Calculated properties

[r2SCAN+rVV10] GeTeSe (space group C2/c): formation energy = -0.16 eV/atom
[r²SCAN] rubidium hexafluorogermanate (Rb2GeF6) (space group No. 9): volume = 18.9 Å³/atom [measured: Rb2GeF6 (P63mc): volume = 16.35 Å³/atom (diffraction)]
[r2SCAN+U] Sc3WO6 (space group R-3): volume = 11.8 Å³/atom
[r²SCAN] Ni2Pd3Au (space group Pmma): formation energy = -0.03 eV/atom
[r2SCAN+rVV10] K3Mg3Co5Ir4O24 (space group No. 149): density = 4.86 g/cm³, energy above competing phases = 153 meV/atom, cohesive energy = 4.75 eV/atom
[r2SCAN+rVV10] Gd2RuO5 (space group No. 12): formation energy = -2.85 eV/atom
[PBEsol] Fe5Si3 (112) surface (space group No. 140): surface energy = 2.28 J/m2
[r2SCAN+rVV10] SiS3 (space group Cm): formation energy = -0.53 eV/atom
[r²SCAN] Nb2Fe3Zn (space group No. 194): volume = 13.8 Å³/atom
[r2SCAN+U] orthorhombic perovskite CaVO3: theoretical least direct gap = 0.49 eV
[r2SCAN+U] Li2Mn2F7 (space group No. 2): density = 3.08 g/cm³, energy above competing phases = 47 meV/atom
[r²SCAN] ThCr2Si2-type BaPd2As2 (102) surface: work function = 3.82 eV
[Boltzmann equation in PET-MAD, on a structure that the potential relaxed and DFT didn't] fluorite-type lanthanum dihydride, temperature: 1000: mean width of the phonons, as a share of their frequency, at 1000 K by the Boltzmann equation in a learned potential = 26.40 %
[r2SCAN+rVV10] VTeF (space group No. 36): formation energy = -1.65 eV/atom
[r²SCAN] Mg3GeO5 (space group No. 194): magnetic moment = 0.00 μB/atom
[r²SCAN] Mg4Ni2GeO8 (001) surface (space group No. 139): surface energy = 1.11 J/m2
[r2SCAN+U] Cr2Ti3SiO10 (space group No. 5): volume = 11.8 Å³/atom
[r²SCAN] V12Cu3Ga4AlN4 (space group R3), (01-12) surface: surface energy = 2.51 J/m2
[r2SCAN+rVV10] Y2Mn3P4 (space group No. 166): formation energy = -1.05 eV/atom
[r²SCAN] SrYSnSb3 (space group No. 164): formation energy = -0.85 eV/atom
[PBEsol+DMFT at 600 K with a fixed double counting, paramagnetic] Fe3Pd4Al8 (space group No. 221), double counting: fixed, bands: pbesol, kelvin: 600: paramagnet's gap by DMFT = 0.0 eV, mass enhancement by DMFT = 2.17, electronic heat capacity coefficient γ by DMFT, per formula unit = 60.2 mJ/(mol K²), paramagnet's largest lasting local moment along one axis by DMFT = 0.82 μB, largest instantaneous local moment along one axis by DMFT = 1.78 μB
[r²SCAN] BaMnIrO6 (space group No. 163): density = 6.16 g/cm³, cohesive energy = 5.06 eV/atom
[r²SCAN] Sr11Ru10O33 (space group No. 2): shear modulus = 81 GPa, Young's modulus = 208 GPa
[AFQMC on cohesion (against r2SCAN)] Li4ZnBeO4 (space group No. 121): correction by AFQMC to the cohesive energy = 0.00 eV per atom